Computed values

GGA-PBEsol run on CrMn2Se3 (Immm), (100) surface, 7.4 Å film finished: net magnetic moment μ = 2.18 μ_B/atom
GGA-PBE run on CoNiCu (P3m1), (11-20) surface, 6.3 Å film finished: E_surf = 2.03 J m⁻²
GGA-PBEsol run on rhombohedral InAlAsSb (#160), neutral indium-site vacancy, 28-atom cell (remark: doubtful: the moment doesn't fit the electron count, so bands are partly filled on this k-mesh) finished: total spin moment per cell = 0.749 Bohr magnetons, maximum atom-resolved spin moment = 0.172 Bohr magnetons
GGA-PBE run on tetragonal RuIrZnSn(110) surface (#99), 4.4 Å film finished: work function φ = 4.37 eV
GGA-PBEsol run on orthorhombic Fe2PtPd (#65), gold replacing palladium, 12.5% Au finished: density of states within about 0.4 eV of the Fermi energy = 0.758 states/eV per atom, electron spin polarization in an energy window around EF = -46.60 %
GGA-PBEsol run on monoclinic Pt3Se4Te2(010) surface (#12), 5.8 Å film finished: density of states within about 0.2 eV of the Fermi energy = 0.409 states/eV per atom
GGA-PBE run on TiAl4, (001)-oriented film, about 10 Å thick ({310} on the underlying cubic axes), with Ga for the outermost Al finished: work function φ = 4.04 eV
PBE+D3(BJ) run on InTe (P-6m2) finished: cell length a = 4.321 Å, c-axis lattice parameter = 17.31 Å, theoretical density = 5.753 g/cm³, mean nearest-neighbor separation = 2.823 Å, average interlayer distance d = 8.656 Å; vs experiment: InTe (I4/mcm): density 6.29 g/cm³ (298 K)
r²SCAN run on AlGa7Te2Se2S4, 2D sheet finished: E_f = -0.66 eV per atom
rVV10 run on monoclinic Sn4S5TeSe2 (#8) (remark: doubtful: it includes the strain energy of another functional's geometry) finished: mixing energy relative to Sn4S5Se3 and Sn4S5Te3 in the R3m structure = 3.328 meV/atom
revPBE run on 3R-CaSi2 (R-3m), (10-11) surface, 9.7 Å film finished: work function φ = 3.67 eV
PET-OMat-S (machine-learned potential) run on orthorhombic ZrP2 (#62) finished: E_f = -0.98 eV per atom
RPBE run on orthorhombic Pd5Al3 (#55), neutral aluminum-on-palladium antisite defect (next to 6 Al and 7 Pd), 32-atom cell, Al-rich (remark: doubtful: it includes the strain energy of another functional's geometry) finished: formation energy E_f = -0.20 eV
AM05 run on CuNbO3 (R-3c), (11-20) surface, 10.3 Å film finished: electron affinity = 4.56 eV
WC run on layered perovskite Sr2TiO4 finished: calculated electronic band gap = 1.94 eV; vs experiment: band gap 3.52 eV (powder, 295 K, diffuse reflectance)
optB88-vdW run on NbSiC2 (P3m1), (11-20) surface, 8.0 Å film finished: calculated electronic band gap = 0.00 eV
DFT-LDA run on NiCu, (101) film, about 8 Å thick ({111} on the underlying cubic axes), with Ru for the outermost Cu finished: density of states within about 0.2 eV of the Fermi energy = 1.487 states/eV per atom
MACE-MPA-0 (machine-learned potential) run on monoclinic GeCO4 (#9) finished: GH = 23.45 GPa, E_Hill = 59.70 GPa, largest normal-mode wavenumber at the simulation cell's Brillouin-zone center = 1094 cm-1, Voigt-Reuss-Hill Poisson ratio ν_VRH = 0.273, aggregate compressional wave velocity VP = 4.891 km s⁻¹, transverse acoustic velocity vT in polycrystalline form = 2.733 km s⁻¹
AM05 run on trigonal HfTi2C3 (#164), zirconium replacing hafnium, 1 in 4 finished: density of states within about 0.4 eV of the Fermi energy = 0.161 states/eV per atom
GGA-PBEsol run on cubic Mo6IrPt (#200), neutral molybdenum-on-iridium antisite defect, 32-atom cell finished: avg. 1NN radial relaxation around the defect (+ outward, − inward) = 0.008 Å, maximum host-atom displacement = 0.013 Å
PET-OMat-S (machine-learned potential) run on Mo3Ni2 (C2/m) finished: E_f = 0.00 eV per atom
HSE06@PBE run on RbCl (Pm-3m), (110) surface, 13.7 Å film finished: ionization potential (IP) = 6.49 eV
GGA-PBE run on orthorhombic CoNiGeSi(010) surface (#31), 5.3 Å film finished: density of states within about 0.2 eV of the Fermi energy = 1.044 states/eV per atom
GGA-PBE run on monoclinic Zr2TiSi3O12 (#3) (remark: doubtful) finished: directionally averaged hole effective mass (harmonic mean) = 2.253 m₀
GGA-PBEsol run on Ge2BiSbTe5 (Cm) finished: cell volume per atom = 30.5 A^3/atom
MACE-MPA-0 (machine-learned potential) run on CuAu-ordered InGaP2, magnesium replacing indium, 1 in 8 finished: ΔE_sub = -0.69 eV
revPBE run on rhombohedral Ta2W2Mo (#160), titanium replacing molybdenum, 1 in 7 (remark: doubtful: it includes the strain energy of another functional's geometry) finished: ΔE_sub = 0.40 eV
GGA-PBE run on monoclinic Ni3Al4(001) surface (#12), 13.7 Å film finished: work function φ = 4.39 eV
PET-OMat-S (machine-learned potential) run on fcc Pt finished: GH = 46.08 GPa, E_Hill = 130.2 GPa, elastic stiffness coefficient c11 = 277.2 GPa, elastic stiffness coefficient c12 = 237.2 GPa, elastic stiffness coefficient c44 = 79.71 GPa, Voigt-Reuss-Hill Poisson ratio ν_VRH = 0.413; vs experiment: shear modulus 60.9 GPa (fcc, 298 K, annealed), Young's modulus 172 GPa (in tension), C11 358 GPa (extrapolated to 0 K), C12 250.7 GPa (single crystal, 300 K), C44 76.5 GPa (fcc), Poisson's ratio 0.39 (298 K, annealed)
PBE+D3(BJ) run on rhombohedral CsICl2(11-20) surface (#166), 12.0 Å film finished: electron affinity = 3.62 eV
DFT-LDA run on orthorhombic CoMg4O5 (#71) finished: calculated electronic band gap = 0.00 eV
PET-OMat-S+D3(BJ) (machine-learned potential) run on monoclinic K2Na2H4Se3S (#8) finished: E_f = -0.69 eV per atom